Simulation summary

When SrLaCo in Cmcm is calculated with vdW-DF, the density of states within about 0.2 eV of the Fermi level is 1.117 states/eV per atom.

When AuAgAl$_2$ in P4/mmm, No. 123 is calculated with PET-OMat-S (machine-learned potential), the lowest optical phonon at the zone centre (negative if imaginary) is 46.30 cm⁻¹.

We ran HSE06 hybrid DFT on monteponite (cadmium oxide) (-0.75% biaxial strain in the (110) plane) and found that its calculated smallest direct gap is 2.263 eV, its energy relative to the unstrained cell is 1.007 meV/atom and its mean in-plane stress, positive in tension is -1.655 GPa. Measurements on unstrained CdO (cubic, Fm-3m) find a smallest direct gap of 2.27 eV.

We ran DFT-LDA on ordered Hf$_{0.5}$Ti$_{0.5}$IrAgGa in P$\bar{4}$m2, No. 115 (on the lattice of HfTiIr2Cu2Ga2) and found that its density of states within about 0.2 eV of the Fermi level is 0.660 states/eV per atom.

We ran PET-MAD-S 1.6+D3(BJ) (machine-learned potential) on CsAlF4 in P4/mmm and found that its volume is 14.8 Å³/atom. Experimentally, CsAlF4 (P-62m) has a volume of 16.12 Å³/atom (diffraction).

We ran v2-sregTM on Y$_6$MoO$_{12}$ in R$\bar{3}$, No. 148 (+1.5% shear strain between [11-20] and [1-100]) and found that its calculated smallest direct gap is 2.502 eV.

When BeHgCdTe3 in Imm2 is calculated with DFT (PBEsol) (remark: without LO-TO splitting), the highest zone-center phonon frequency is 426 cm-1.

We ran HSE06 hybrid DFT on KH2N in Cm and found that its volume is 14.2 Å³/atom. In experiments on KH2N (P21/m), the volume is 13.86 Å³/atom (diffraction).

When antiperovskite Lu$_3$AlC is calculated with HISS, the volume is 21.3 Å³/atom.

When HgZn2In2O6 in R3m is calculated with HSE06 hybrid DFT, the volume is 13.6 Å³/atom.

When Na$_2$Li$_2$SrP$_2$ in R$\bar{3}$m, No. 166 is calculated with DFT (PBEsol), the elastic constant C33 is 58.08 GPa, the elastic constant C44 is 27.50 GPa, the Poisson's ratio (Hill average) is 0.185, the longitudinal speed of sound in a polycrystal is 5.613 km/s, the transverse speed of sound in a polycrystal is 3.489 km/s and the elastic Debye temperature is 418.8 K.

We ran DFT (PBEsol) on Si in Ia-3 (remark: doubtful: differences from other cells or methods may come from unequal k-meshes, smearings or other settings) and found that its lowest optical phonon at the zone centre (negative if imaginary) is 149.1 cm⁻¹.